Task: estimate the vdW-DF-cx result for Li(H2SeO3)(HSeO3) (space group Pc).
Answer: computed electronic band gap 4.28 eV
Experiment gives it an optical gap of 4.9 eV (single crystal, 293 K, optical absorption edge).

Q: What does r2SCANh give for half-Heusler LaPdBi?
A: The computed electronic band gap is 0.65 eV.
Experiment gives it a band gap of 0.05 eV (polycrystal, Arrhenius slope of high-temperature resistivity).